Calculations on Pb4SBr6 [Imm2] with r2SCAN+rVV10 yield a density of 6.64 g/cm³, an energy above competing phases of 24 meV/atom and a cohesive energy of 3.18 eV/atom.

Calculations on MnSnO4 [Cmmm] with r2SCAN+U yield a largest atomic moment of 2.65 μB, a magnetisation of 0.00 T and a lead of parallel spins over the best other order of -4 meV per magnetic atom.

Calculations on CrTcO4 [P21/c] with r2SCAN+U yield a magnetic moment of 0.00 μB/atom.

With r2SCAN, we obtain for KAu2F7 [C2/c] a density of 5.57 g/cm³, an energy above competing phases of 56 meV/atom and a cohesive energy of 2.97 eV/atom.

Calculations on ZnBe4Se5 [I-4] with HSE06 yield a computed least direct gap of 4.09 eV.

Calculations on Ti2CoNi [Fm-3m] (NM calculation) with r2SCAN yield a formation energy of -0.29 eV/atom.

With r2SCAN+rVV10, we obtain for Mo2TcO8 [C2/m] a lead of parallel spins over the best other order of -94 meV per magnetic atom.

Calculations on CeB2C [Pmma] with r2SCAN yield a density of 6.12 g/cm³, an energy above competing phases of 23 meV/atom, a cohesive energy of 6.57 eV/atom and a states at Fermi level of 0.36 per eV per atom.

Calculations on USc2Ti2Pt5 [Cmcm] with r2SCAN yield a formation energy of -1.08 eV/atom.

With r2SCAN+rVV10, Reuss's bound at 300 K, we obtain for trigonal Li2ZrF6 a Reuss bulk modulus at 300 K by r2SCAN of 61 GPa.

With r2SCAN, we obtain for Os2SbAsTe2 [P-1] a formation energy of -0.18 eV/atom.

With r2SCAN+U, we obtain for NaCoO2 [I-42d] a density of 3.79 g/cm³ and an energy above competing phases of 134 meV/atom.

With r2SCAN, we obtain for LuPb [Pm-3m] a density of 11.71 g/cm³, an energy above competing phases of 180 meV/atom, a cohesive energy of 3.91 eV/atom and a states at Fermi level of 0.74 per eV per atom.

Calculations on LiAl(CN2)2 [C2/m] with HSE06 yield a computed least direct gap of 5.05 eV.

Calculations on BaTl2 [P63/mmc] with PBE yield a computed band gap of 0.00 eV.

Calculations on ZrFe4P12 [Im-3] with r2SCAN yield a volume of 13.5 Å³/atom.

Calculations on BaAgCuS2 [I-4m2] with r2SCAN yield a volume of 21.0 Å³/atom.

Calculations on RbLu2NbO6 [C2/m] with HSE06 yield a computed band gap of 5.20 eV.

Calculations on MgFe6Ge6 [P6/mmm] with PBE yield a volume of 13.6 Å³/atom. When it is measured, the volume is 13.76 Å³/atom (diffraction).

Calculations on AlB2-type TbB2 with PBE (remark: 4f moments left out) yield a magnetic moment of 0.00 μB/atom.

Calculations on Cr2O3(AsO4) [P1] with r2SCAN+U yield a magnetic moment of 0.00 μB/atom.

With r2SCAN, we obtain for orthorhombic InVO4 a density of 4.69 g/cm³ and a cohesive energy of 5.35 eV/atom. In the lab, InVO4 (phase not stated) shows a density of 4.61 g/cm³ (crystalline phase).

Calculations on LiAl2B6 [R-3m] with PBE yield a magnetic moment of 0.00 μB/atom.

Calculations on Sc2TiMnC4 [Immm] with PBE yield a volume of 10.7 Å³/atom.